crystal; symmetry; system; method; remark; result; observed
CaMgAg; Pnma; -; GGA-PBE; -; bulk elastic modulus 39 GPa; -
Na5Ag3F8; R-3m; -; r²SCAN; -; formation enthalpy -2.3 eV/atom; -
VO(AsO₄) (vanadyl arsenate); Cc; -; r²SCAN+U; -; "crystal density 3.73 g/cm^3; decomposition energy (negative if stable) 14 meV atom⁻¹"; -
LiHf2PTe2; P-3m1; -; r²SCAN; -; total magnetic moment per atom 0.0 Bohr magnetons per atom; -
Li₂Hg₂O₃; Fmm2; NM calculation; r²SCAN; -; V/N 15 Å³/atom; -
Mn₅P₂Te₂; P3̄m1; -; HSE; -; "maximum magnetic moment on an individual atom 4.50 Bohr magnetons; volume magnetization μ0M 0.00 T"; -
CaY₂O₄; Fd3̄m; -; r²SCAN; -; V/N 16 Å³/atom; -
BiMnO₃ (bismuth manganite); R3c; -; r²SCAN; -; "crystal density 8.44 g/cm^3; cohesion energy 4.48 eV/atom; density of states at the Fermi energy 0.14 per eV per atom"; BiMnO3 (perovskite): density = 8.43 g/cm³ (from unit-cell volume)
Na₂EuPt₂; P3̄m1; -; GGA-PBE; -; formation enthalpy -0.4 eV/atom; -
SrLa₂Ti₂O₇; I4/mmm; -; r²SCAN; the magnetic order is undecided; "maximum magnetic moment on an individual atom 0.42 Bohr magnetons; volume magnetization μ0M 0.00 T; absolute DOS spin polarization at EF 0.0 %; energy gain of the FM state over the most stable alternative spin configuration -1 meV per magnetic atom"; -
AlCl₃ (aluminum chloride); P2₁/c; -; r²SCAN+D4; -; V/N 27 Å³/atom; AlCl3 (C2/m): volume = 22.09 Å³/atom (diffraction)
RbAgF3; I4/mcm; -; r²SCAN; -; "crystal density 5.03 g/cm^3; decomposition energy (negative if stable) -42 meV atom⁻¹; cohesion energy 3.32 eV/atom; density of states at the Fermi energy 0.22 per eV per atom"; -
CsGaCrF₆; P4₁; -; r²SCAN+rVV10; -; V/N 16 Å³/atom; -
Ca2Ni2CuSi4; Cmcm; -; r²SCAN; -; total magnetic moment per atom 0.0 Bohr magnetons per atom; -
Mn2TeSe; R-3m; -; r²SCAN; -; magnetic polarization (J = μ_0M) from r2SCAN 0.00 T; -
KMn₄AsSe₃; Amm2; -; r²SCAN with spin-orbit coupling in second variation; -; "magnetocrystalline anisotropy constant K (r2SCAN) 0.72 MJ/m³; r2SCAN MAE per magnetic atom 0.267 meV; orbital magnetic moment of the most magnetic atom (r2SCAN) 0.015 Bohr magnetons"; -
Li4UO5; I4/m; no spin; r²SCAN; -; formation enthalpy -2.7 eV/atom; Li4UO5 (I4/m): formation enthalpy = -2639.4 kJ/mol (298.15 K, solution calorimetry)
Zr₃MnN; Cmcm; -; r²SCAN+rVV10; -; total magnetic moment per atom 0.0 Bohr magnetons per atom; -
PbSiF₆ (lead fluorosilicate); R3̄m; -; r²SCAN+rVV10; -; "crystal density 6.13 g/cm^3; decomposition energy (negative if stable) -75 meV atom⁻¹; cohesion energy 4.86 eV/atom"; -
KCuFeSe₂; P2₁/c; -; r²SCAN; -; total magnetic moment per atom 0.0 Bohr magnetons per atom; -
TaIrSn; F4̄3m; start: r²SCAN; G0W0 from r²SCAN; -; "min. Eg^dir (G0W0, r2SCAN start) 2.08 eV; Eg,dir − Eg (G0W0 on r2SCAN) 0.70 eV"; smallest direct gap = 2.4 eV (powder, diffuse reflectance)
La2Rh3Ge5; Ibam; -; r²SCAN; -; formation enthalpy -0.9 eV/atom; -
Cs2Sb4O7; C2; -; r²SCAN; -; total magnetic moment per atom 0.0 Bohr magnetons per atom; -
CsClO4; Pnma; -; r²SCAN; -; "crystal density 3.32 g/cm^3; decomposition energy (negative if stable) 16 meV atom⁻¹; cohesion energy 2.98 eV/atom"; density = 3.327 g/cm³ (298 K)